Calculated properties

Within HSE06 hybrid DFT, CKN5O2 in Cc, #9 (-1% isotropic strain within the (001) plane) is found to have a lattice constant a of 11.46 Å, a lattice constant b of 5.159 Å, a lattice constant c of 8.871 Å, a density of 1.946 g/cm³, a mean distance to the nearest neighbour of 1.453 Å and a shortest distance from C to its first shell of neighbours of 1.326 Å.
Cu2S4SiSr in P-42c, #112 (at 1.5 gigapascals) was studied in GGA-PBEsol, where its hole mass (harmonic mean over directions) equals 1.305 m_e.
Within HSE06 hybrid DFT, Ag2AlHgSc4 in R-3m, #166 is found to have a calculated band gap of 0.0 eV.
Ni3O5Sr2 in Cmmm, #65 was studied in r2SCAN meta-GGA, where its net magnetic moment equals 0.2 μB/atom.
Within MACE-MPA-0 (machine-learned potential), B4GaNP4 in R3m, #160 (remark: without LO-TO splitting) is found to have a highest zone-center phonon frequency of 802 cm-1.
Al2Cu3W in P6_3/mmc, #194 was studied in EAM (force field) (remark: doubtful: it relaxed to a cell whose proportions differ from the given one's by over 8%), where its volume equals 14 Å³/atom.
MgS2Zn in P-4m2, #115 (+1.5% isotropic strain within the (001) plane) was studied in DD-r²SCANH, where its calculated smallest direct gap equals 4.423 eV.
AlGa7Se6Te2 in P3m1, #156 (at 2 gigapascals) was studied in r²SCAN+D3(BJ), where its volume equals 24 Å³/atom.
InAl5As4P2 in P3m1 was studied in HSE06+BSE, where its median energy of the optical transitions equals 4.457 eV.
chalcopyrite ZnSiAs2 in I-42d (+3.6% uniaxial strain along [001], other dimensions held) was studied in HSE06 hybrid DFT, where its mean electron effective mass equals 0.09 m_e.
Within r2SCAN meta-GGA, AlInSe8W2 in Cm, #8 is found to have a mean distance from the Se site to its first shell of neighbours of 2.597 Å.
Within HSE06 hybrid DFT, Nb8Re in I4/mmm (at 8 GPa) is found to have a calculated band gap of 0.0 eV.
Cu2Mg3P4Pb2 in P-3m1, #164 was studied in GGA-PBEsol, where its formation energy equals -0.3 eV/atom.
Gd2O7Sn2 in C2/m, #12 was studied in rigid-ion Morse (force field), where its bulk modulus equals 92 GPa. When Gd2O7Sn2 (Fd-3m) is measured, the bulk modulus is 192.8 GPa (powder, ultrasonic resonance).
CoLa2MgO6 in R-3, #148 (+1.6% uniaxial deformation along [0001]) was studied in r2SCAN meta-GGA, where its volume equals 11 Å³/atom.
Ni3Sn in Pm-3m, #221 (cell parameters taken from Ni3Fe) was studied in DFT-LDA, where its net magnetic moment equals 0.0 μB/atom.
rock salt SeY in Fm-3m, #225 (+1.6% uniaxial deformation along [001]) was studied in LAK, where its density of states within about 0.2 eV of the Fermi level equals 0.519 states/eV per atom, its mean Fermi velocity equals 8.093 10⁵ m/s, its energy relative to the unstrained cell equals 3.066 meV/atom and its uniaxial stress, positive in tension equals 2.620 GPa.
BiCa2I in R-3m, #166 (cell parameters taken from Sr2BiI) was studied in HSE06 hybrid DFT, where its calculated smallest direct gap equals 1.675 eV and its hole mass (harmonic mean over directions) equals 0.406 m_e.
Within MACE-MPA-0 (machine-learned potential), Hf2Zr2C3O in R-3m (remark: without LO-TO splitting) is found to have a highest zone-center phonon frequency of 643 cm-1.
Within WC, Al4SiC4 in P63mc (-1% biaxial strain in the (0001) plane) is found to have a calculated band gap of 1.0 eV. Measurements on unstrained Al4SiC4 (hexagonal, P63mc) find a band gap of 2.4 eV (single crystal, UV-Vis-NIR transmittance).
As2Br3Fe2N3 in P1, #1 (cell parameters taken from Fe2P2N3Br3) was studied in HSE06 hybrid DFT, where its calculated band gap equals 1.6 eV.
Mg2Se3TeZn2 in P3m1, #156 was studied in PBEsol0, where its calculated smallest direct gap equals 2.228 eV.
Mn3Pd7 in C2/m (spins ferromagnetic) was studied in GGA-PBEsol, where its density of states within about 0.4 eV of the Fermi level equals 0.852 states/eV per atom, its spin polarisation near the Fermi level equals 22.65 % and its largest spin moment on one atom equals 3.868 μB.
Within MACE-MPA-0 (machine-learned potential), AgIn6Sb in P4/mmm, #123 (remark: doubtful: it relaxed to a cell whose proportions differ from the given one's by over 8%) is found to have an elastic constant C44 of 5.32 GPa, a Poisson's ratio (Hill average) of 0.444, a longitudinal speed of sound in a polycrystal of 2.454 km/s, a transverse speed of sound in a polycrystal of 0.778 km/s and an elastic Debye temperature of 89.08 K.
Within BLYP, Al4InMn5 in P4/mmm, #123 is found to have a density of states within about 0.2 eV of the Fermi level of 0.529 states/eV per atom, a spin polarisation near the Fermi level of -35.49 % and a largest spin moment on one atom of 2.418 μB.
CsO4Rb2Tc in I-42m, #121 was studied in MACE-MPA-0 (machine-learned potential), where its lowest optical phonon at the zone centre (negative if imaginary) equals 39.04 cm⁻¹.
Within r2SCAN meta-GGA, PtCoAl in P63/mmc (remark: doubtful; without LO-TO splitting) is found to have a highest zone-center phonon frequency of 366 cm-1.
AsCl5La2Na2 in I4/mmm, #139 was studied in evGW@r²SCAN, where its calculated band gap equals 0.5 eV.
Within HSE06 hybrid DFT, Ag2Cl3Li in Cmcm, #63 is found to have a median energy of the optical transitions of 9.960 eV.
MnAl2Pb in P63/mmc was studied in GGA-PBEsol (remark: doubtful), where its largest spin moment on one atom equals 0.210 μB.
Within vdW-DF3-opt1, Al5BiN2P2 in I-4m2, #119 (remark: doubtful) is found to have a density of states within about 0.2 eV of the Fermi level of 0.275 states/eV per atom.
Within rVV10, MnSe3V in P2_1/m, #11 (+2.25% (001) biaxial strain, out-of-plane dimension fixed) is found to have a density of states within about 0.2 eV of the Fermi level of 0.559 states/eV per atom, a largest spin moment on one atom of 3.129 μB, an energy relative to the unstrained cell of 5.224 meV/atom and a mean in-plane stress, positive in tension of 1.789 GPa.